Simulation summary

HfPtSi (space group Pnma, #62) | DFT-PBE | volume per atom 16.3 Å³/atom; vs lab value: volume = 15.91 Å³/atom (diffraction)
WSe3 (space group P4/ncc, #130), ε_biax = -1% in the (001) plane | PET-MAD-S 1.6+D3(BJ) (machine-learned potential) (remark: doubtful: it relaxed to a cell whose proportions differ from the given one's by over 8%) | strain energy E_s 2.492 meV atom⁻¹ | direction-averaged in-plane stress σ_ip (positive for tension) -1.460 GPa
Cd4SeTe3 (space group R-3m) | PET-OMAD-S (machine-learned potential) | volume per atom 25.8 Å³/atom
ordered Hf0.25Ti0.75O2 (space group Cmmm, #65), ε_biax = +1.5% in the (010) plane | GFN1-xTB (tight binding) | volume per atom 9.9 Å³/atom
VAsBr (space group P3m1, #156), uniaxially strained by +2% along [1-100] | DFT (LDA) | DOS within ~0.2 eV of E_F 0.998 states/eV per atom | ⟨v_F⟩ 2.121 10⁵ m/s | spin polarization P close to the Fermi level 13.31 % | highest spin moment of any atom 0.352 μB
ZnTiI6 (space group R-3, #148) | PET-MAD-S 1.6 (machine-learned potential) | G_VRH 12.85 GPa | E_VRH 32.84 GPa | elastic constant C11 39.04 GPa | elastic constant C12 12.98 GPa | elastic constant C13 15.81 GPa | elastic constant C33 59.29 GPa
ordered W0.5Mo0.5O3 (space group Pm, #6), under biaxial strain of +2% in the (001) plane, other dimensions fixed | rev-vdW-DF2 | strain energy E_s 9.026 meV atom⁻¹ | direction-averaged in-plane stress σ_ip (positive for tension) 5.727 GPa
ordered Ta0.5Nb0.5C (space group P4/mmm, #123) | DFT (r2SCAN) | DOS within ~0.4 eV of E_F 0.321 states/eV per atom
ordered Ni2Ge0.5Sn0.5 (space group P-6m2, #187), 2.5 GPa | AM05 | volume per atom 12.4 Å³/atom
Ti3W3Ir2 (space group Pmm2, #25), ε_biax = +2.4% in the (001) plane | DFT (r2SCAN) | volume per atom 16.0 Å³/atom
PbBr2 (space group R-3m, #166), R-3m starting geometry (form 1) | rVV10 | a-axis lattice constant 4.472 angstrom | c lattice constant 18.55 angstrom | theoretical density 5.691 g/cm³ | mean nearest-neighbour (NN) spacing 3.083 angstrom | min. NN distance for Pb 3.083 angstrom; vs lab value: PbBr2 (Pnma): density = 6.676 g/cm³ (273 K)
ordered Mg0.5Cd0.5S (space group R-3m, #166) | PBE+D4 | effective mass of electrons 0.29 mₑ
TlInSSe (space group R3m, #160) | SevenNet-l3i5 (machine-learned potential) | lowest q = 0 optical phonon frequency ν_opt (minus sign if imaginary) 41.27 1/cm
HfNbAlC (space group P-6m2, #187) | SevenNet-l3i5 (machine-learned potential) | G_VRH 66.96 GPa | E_VRH 173.6 GPa | maximum zone-centre phonon frequency ω_max of the modelled cell 531.5 1/cm | E − E(P-3m1 ordering) -3.069 meV atom⁻¹ | Poisson's ratio (Voigt–Reuss–Hill average) 0.297 | longitudinal sound velocity v_l (polycrystalline) 5.334 km s⁻¹
PbGeCl6 (space group P312) | PBE+D3(BJ) | effective mass of electrons 1.35 mₑ
PtAg3 (space group Pm-3m, #221) | CHGNet 0.3.0 (machine-learned potential) (remark: without LO-TO splitting) | maximum zone-center phonon frequency (no LO-TO splitting) 161 1/cm
ordered InP0.5As0.25Sb0.25 (space group P-4m2, #115) | GFN1-xTB (tight binding) | E − E(Pmm2 ordering) -11.85 meV atom⁻¹
NaCdHBr2 (space group Pmmm, #47) | DFT-PBEsol | hole effective mass (harmonic mean over directions) 0.788 mₑ
layered LiNbO2, ε_biax = +1% in the (0001) plane | MACE-MPA-0 (machine-learned potential) | volume per atom 10.3 Å³/atom; vs lab value: unstrained LiNbO2 (P63/mmc): volume = 9.66 Å³/atom (diffraction)
Ga3B3N4P2 (space group P3m1, #156) | rev-vdW-DF2 | volume per atom 12.0 Å³/atom
Tl2SnCl6 (space group Fm-3m, #225) | HSE06@PBE | theoretical band gap 3.73 eV
NbReS4, two-dimensional crystal, biaxial strain ε_∥ = +1.6% | DFT-PBE | hole effective mass (harmonic mean over directions) 1.645 mₑ | strain energy E_s 6.935 meV atom⁻¹ | mean in-plane stress (σ_xx + σ_yy)/2 (negative in compression) 2.391 N/m
Ge5Si9 (space group R3m) | DFT-PBE (remark: doubtful) | orientationally averaged electronic relative permittivity ε_r,∞ 14.56 | direction-averaged n(0) 3.816
β′-AgZn, ε_biax = +2% in the (001) plane | DFT-PBE | volume per atom 16.2 Å³/atom; vs lab value: unstrained AgZn (Pm-3m): volume = 15.72 Å³/atom (diffraction)
LaLuO3 (space group Pnma, #62) | DFT (r2SCAN) (remark: doubtful: it includes the strain energy of another functional's geometry) | enthalpy of formation -3.94 eV atom⁻¹
CdZrO3 (space group Pm-3m, #221) | DFT-PBE (remark: doubtful: it includes the strain energy of another functional's geometry) | enthalpy of formation -2.14 eV atom⁻¹
ThCr2Si2-type LaCo2P2 (space group I4/mmm) | DFT-PBEsol | net spin moment 0.17 μB/atom; vs lab value: net moment = 0.184 μB/atom (at 2 K, from Arrott plots of the magnetisation, on a single crystal)
TiNbSi2 (space group P4/mmm, #123) | DFT-PBE | elastic constant C13 44.62 GPa | elastic constant C33 311.3 GPa | elastic constant C44 15.50 GPa | orientationally averaged unscreened plasma frequency 3.922 eV | Drude ħω_p (ab-plane component) 3.887 eV | intraband plasma frequency ω_p (E ∥ c) 3.991 eV
Rb2Ni2Ge2O7 (space group P-31m, #162) | DFT (r2SCAN) | highest spin moment of any atom 1.700 μB
CsCrP2Se7 (space group C2, #5), 1.5 GPa | DFT-PBE | a-axis lattice constant 9.129 angstrom | lattice parameter b 10.03 angstrom | c lattice constant 6.886 angstrom | theoretical density 4.256 g/cm³ | mean nearest-neighbour (NN) spacing 2.365 angstrom | shortest P–neighbor distance in the first coordination shell 2.196 angstrom
Ni4PtGe3 (space group Pm, #6) | DFT (LDA) | DOS within ~0.2 eV of E_F 0.495 states/eV per atom
Ce (space group P63/mmc, #194) | DFT (r2SCAN) | DOS within ~0.2 eV of E_F 2.114 states/eV per atom | ⟨v_F⟩ 3.095 10⁵ m/s